{"formula": "Ti3WC4", "sg": "Pm-3m", "xc": "MACE-MPA-0 (machine-learned potential)", "formation enthalpy [eV/atom]": -0.7}
{"formula": "PbGe", "sg": "P6₃/mmc, No. 194", "xc": "GGA-PBEsol", "formation enthalpy [eV/atom]": 0.3}
{"formula": "Cu₃Li₃PAs", "sg": "P3m1, No. 156", "xc": "r²SCAN", "remark": "doubtful: it includes the strain energy of another functional's geometry", "formation enthalpy [eV/atom]": -0.4}
{"formula": "Hg3Se2Te", "sg": "Imm2", "xc": "GGA-PBEsol", "formation enthalpy [eV/atom]": -0.2}
{"formula": "Cr2MoN3", "sg": "P-62c", "xc": "BLYP", "remark": "doubtful: it includes the strain energy of another functional's geometry", "formation enthalpy [eV/atom]": -0.3}
{"formula": "Zr₂PbSrO₆", "sg": "I-42m, No. 121", "xc": "GGA-PBEsol", "formation enthalpy [eV/atom]": -2.9}
{"formula": "Ga₂HfCo₂", "sg": "I4/mmm, No. 139", "xc": "GGA-PBE", "remark": "doubtful: it includes the strain energy of another functional's geometry", "formation enthalpy [eV/atom]": -0.2}
{"formula": "VAgOSe", "sg": "Pmm2, No. 25", "xc": "WC", "remark": "doubtful: it includes the strain energy of another functional's geometry", "formation enthalpy [eV/atom]": -0.8}
{"formula": "Cu2Fe2AsSb", "sg": "P4mm", "xc": "PET-OMat-S (machine-learned potential)", "formation enthalpy [eV/atom]": 0.0}
{"formula": "Co₂₁Fe₂B₆", "sg": "Fm-3m, No. 225", "xc": "GGA-PBE", "formation enthalpy [eV/atom]": -0.2}
{"formula": "GeSb2Te4", "sg": "I-4m2", "xc": "optB88-vdW", "remark": "doubtful: it includes the strain energy of another functional's geometry", "formation enthalpy [eV/atom]": 0.0, "experiment": "GeSb2Te4 (phase not stated): formation enthalpy -92 kJ/mol"}
{"formula": "PtAuAg2Zn4", "sg": "Pmmm", "xc": "GGA-PBE", "formation enthalpy [eV/atom]": -0.2}
{"formula": "Co₄WTa", "sg": "P-6m2, No. 187", "xc": "PET-OMat-S (machine-learned potential)", "formation enthalpy [eV/atom]": -0.1}
{"formula": "NiCuPtCo", "sg": "P4mm, No. 99", "xc": "SCAN", "remark": "doubtful: it includes the strain energy of another functional's geometry", "formation enthalpy [eV/atom]": 0.0}
{"formula": "γ-GaSe", "sg": "R3m", "xc": "PBE+D3(BJ)", "formation enthalpy [eV/atom]": -0.6, "experiment": "GaSe (P-6m2): formation enthalpy -159 kJ/mol (298 K)"}
{"formula": "ordered PbZr₀.₅Ti₀.₅O₃", "sg": "Fm-3m, No. 225", "xc": "GGA-PBEsol", "formation enthalpy [eV/atom]": -2.4}
{"formula": "KB₃C₅", "sg": "Amm2, No. 38", "xc": "SevenNet-l3i5 (machine-learned potential)", "formation enthalpy [eV/atom]": 0.1}
{"formula": "ordered Cs₂Hg₀.₅Cd₀.₅Te", "sg": "R-3m, No. 166", "xc": "r2SCAN+rVV10", "remark": "doubtful: it includes the strain energy of another functional's geometry", "formation enthalpy [eV/atom]": -0.8}
{"formula": "MnCuTlN₂", "sg": "P-4m2, No. 115", "xc": "r²SCAN", "formation enthalpy [eV/atom]": 0.2}
{"formula": "YAl₂N₃", "sg": "Immm, No. 71", "xc": "GGA-PBE", "formation enthalpy [eV/atom]": -1.1}
{"formula": "Sn₄ZrS₁₀", "sg": "P-3m1, No. 164", "xc": "LDA", "remark": "doubtful: it includes the strain energy of another functional's geometry", "formation enthalpy [eV/atom]": -0.7}
{"formula": "CrHfN₂", "sg": "P-6m2, No. 187", "xc": "SevenNet-l3i5 (machine-learned potential)", "formation enthalpy [eV/atom]": -0.8}
{"formula": "calomel (HgCl)", "xc": "rev-vdW-DF2", "formation enthalpy [eV/atom]": -0.6, "experiment": "formation enthalpy -265.22 kJ/mol for Hg2Cl2, or -0.68721 eV/atom (298 K)"}
{"formula": "cubic Ba2BiTaO6", "sg": "Fm-3m", "xc": "LDA", "remark": "doubtful: it includes the strain energy of another functional's geometry", "formation enthalpy [eV/atom]": -2.8}
{"formula": "VKTe₂", "sg": "R3m, No. 160", "xc": "SevenNet-0 (machine-learned potential)", "formation enthalpy [eV/atom]": -0.7}
{"formula": "ordered MgHf₀.₅Zr₀.₅O₃", "sg": "P4/mmm, No. 123", "xc": "r²SCAN", "formation enthalpy [eV/atom]": -2.8}
{"formula": "FeLaSrO₄", "sg": "Cmcm, No. 63", "xc": "PW91", "formation enthalpy [eV/atom]": -2.7}
{"formula": "Mg₂AgAu", "sg": "P4/mmm, No. 123", "xc": "optB88-vdW", "remark": "doubtful: it includes the strain energy of another functional's geometry", "formation enthalpy [eV/atom]": -0.5}
{"formula": "MoReTe₄", "case": "two-dimensional structure", "xc": "r²SCAN", "remark": "doubtful: it includes the strain energy of another functional's geometry", "formation enthalpy [eV/atom]": -0.2}
{"formula": "L10 FeNi", "xc": "SevenNet-l3i5 (machine-learned potential)", "formation enthalpy [eV/atom]": -0.1}
{"formula": "NiPdSi", "sg": "P-62m, No. 189", "xc": "PET-OMat-S (machine-learned potential)", "formation enthalpy [eV/atom]": -0.6}
{"formula": "CoNa₄KO₄", "sg": "Pmn2₁, No. 31", "xc": "PBE+U", "formation enthalpy [eV/atom]": -1.5}